## Ag2BiGaS4 (I-4)
PBEsol results
E_f: -0.33 eV/atom

## TaSi (Pnma), uniaxial [001] strain of +0.5%
LDA (VWN) results
mean density of states in a window of roughly ±0.2 eV centred on EF: 0.535 states/eV per atom

## Mo2Ru2CoIrSi6 (Fmm2)
PBEsol results
mean density of states in a window of roughly ±0.4 eV centred on EF: 0.452 states/eV per atom
VRH shear modulus G: 40.55 GPa
aggregate Young's modulus Y (VRH): 114.2 GPa
Γ-point frequency of the computational cell's topmost phonon branch: 377.8 cm^-1
ΔE_mix vs. Pmm2 MoRuCoSi3 and Pmm2 MoRuIrSi3: -0.014 meV/atom
Poisson's ratio (Voigt–Reuss–Hill average): 0.408

## Ga3AlAs3Sb (Amm2)
WC results
calculated minimum direct energy gap: 0.217 eV

## Sr2PtP (Amm2)
PET-OMat-S (machine-learned potential) results
E_f: -0.91 eV/atom

## MnTiF6 (manganese(II) hexafluorotitanate) (Fm-3m)
r2SCAN results
maximum local spin moment: 4.404 μB

## HfCr2SiC4 (P3m1)
SevenNet-l3i5 (machine-learned potential) results
volume: 11.3 Å3/atom

## CsRbH4N2 (Pm)
PBEsol results
compression modulus: 14 GPa

## LiSrCuCl3F3 (P1)
SevenNet-0 (machine-learned potential) results
remark: not the ground state
E_f: -2.00 eV/atom

## TiNb2AlC2 (P3m1)
r2SCAN results
volume: 13.2 Å3/atom

## LiBeAs (P63/mmc)
r2SCAN results
volume: 15.5 Å3/atom
experiment: LiBeAs (P4/nmm): volume = 14.57 Å³/atom (diffraction)

## CaPb2SnTe4 (P2/m), uniaxial [001] strain of +1.2%
r2SCAN results
E_strain: 0.726 meV/atom
tension-positive uniaxial stress: 0.579 GPa

## MnAl (Pm-3m)
PBEsol results
mean density of states in a window of roughly ±0.2 eV centred on EF: 1.065 states/eV per atom
mean Fermi speed: 2.594 10⁵ m/s
spin polarisation in the vicinity of the Fermi level: -83.56 %
maximum local spin moment: 1.835 μB
experiment: MnAl (τ, P4/mmm): ordered moment = 1.94 μB (for Mn)

## Ca2ThS4 (Cmmm)
r2SCAN results
E_f: -2.34 eV/atom

## Na2TaBiO6 (Fm-3m)
LAK results
remark: doubtful: it includes the strain energy of another functional's geometry
E_f: -2.05 eV/atom

## TiGeO4 (I-4m2), cell parameters taken from TiSnO4
r²SCAN+D3(BJ)-ATM results
remark: without LO-TO splitting
top zone-centre optical mode: 626 cm^-1